Computed values

Ta$_2$CrIr in P4/mmm, at 4 GPa / HSEsol / computed band gap: 0.0 eV
Al5PAs3Sb in Imm2 / BLYP / mean electron mass: 0.12 electron masses
Nb4N2SnS in P-6m2, on the lattice of Nb4B2SnS / HSE06 / density of states within about 0.2 eV of the Fermi level: 0.615 states/eV per atom
In$_3$As$_2$ in P$\bar{3}$m1 / HSE06 / density of states within about 0.2 eV of the Fermi level: 0.292 states/eV per atom
SrMg2InZn in I4mm / r2SCAN / energy of formation: -0.3 eV per atom
Zn$_2$Sb$_2$O$_7$ in C2/m / r2SCAN / hole mass (harmonic mean over directions): 2.735 m_e / shear modulus (Hill average): 25.94 GPa / Young's modulus (Hill average): 70.14 GPa / Poisson's ratio (Hill average): 0.352 / longitudinal speed of sound in a polycrystal: 4.687 km/s
V6IrGa in Pm-3 / HSE06 / computed band gap: 0.0 eV
SrRu$_2$O$_6$ in P$\bar{3}$1m / r2SCAN / lowest optical phonon at the zone centre (negative if imaginary): 105.5 cm⁻¹
AgTlTe in Pnma, biaxially strained by +1.6% in the (001) plane / PBE0 / computed band gap: 1.7 eV
Ta$_2$V$_3$Ni in R$\bar{3}$m / vdW-DF-cx / energy of formation: -0.2 eV per atom
MgRuGa in Pmmm, biaxially strained by +1.6% in the (100) plane / vdW-DF-C09 (remark: without LO-TO splitting) / top optical phonon: 311 cm⁻¹
Al$_3$PAs$_2$ in I$\bar{4}$m2 / r2SCAN / computed smallest direct gap: 2.180 eV
PtGaGe in F-43m / PET-OMat-S (machine-learned potential) / shear modulus (Hill average): 20.65 GPa / Young's modulus (Hill average): 58.32 GPa / elastic constant C11: 132.9 GPa / elastic constant C12: 99.26 GPa / elastic constant C44: 23.66 GPa / Poisson's ratio (Hill average): 0.412
LiBa$_4$CuC$_2$O$_{10}$ in I$\bar{4}$2m / PBEsol / energy of formation: -2.2 eV per atom
MnCu$_4$In in F$\bar{4}$3m, +3% axial strain along [110] at fixed cross-section / SCAN+rVV10 / density of states within about 0.2 eV of the Fermi level: 0.319 states/eV per atom / spin polarisation near the Fermi level: 24.07 % / largest spin moment on one atom: 4.191 μB [experimental value: unstrained MnCu4In (P63mc): ordered moment 4.5 μB (for Mn, at 22 K, by neutron diffraction)]
Mg2Hg2TeSe3 in Fmm2 / MS0 / hole mass (harmonic mean over directions): 0.242 m_e / energy of mixing from MgHgTe2 and MgHgSe2 in the P-4m2 structure: 6.797 meV/atom
Zr3S3SeTe2 in Cm, -3% biaxial strain in the (001) plane / r²SCAN+D3(BJ) (remark: without LO-TO splitting) / top optical phonon: 353 cm⁻¹
molybdenum diphosphide (MoP$_2$) in C2/m, same cell size and shape as NbP$_2$ / HSE06 / density of states within about 0.2 eV of the Fermi level: 0.210 states/eV per atom
Cs$_2$SrHgCl$_6$ in Fm$\bar{3}$m / PBEsol / energy of formation: -1.8 eV per atom
Al$_2$ZrO$_5$ in Cmcm, biaxially strained by +0.5% in the (001) plane / rigid-ion Morse (force field) / energy relative to the unstrained cell: 0.599 meV/atom / mean in-plane stress, positive in tension: 1.705 GPa
GaN4 in P-1 / PBEsol / density of states within about 0.4 eV of the Fermi level: 0.223 states/eV per atom
AgInS2 in P3m1 / PET-OMAD-S (machine-learned potential) / bulk modulus: 71 GPa [experimental value: AgInS2 (chalcopyrite, I-42d): bulk modulus 54.1 GPa]
NbCu$_2$ in I4/mmm / vdW-DF (remark: without LO-TO splitting) / top optical phonon: 203 cm⁻¹
CsRbPb$_2$F$_6$ in Pm / HSE06 / computed band gap: 5.3 eV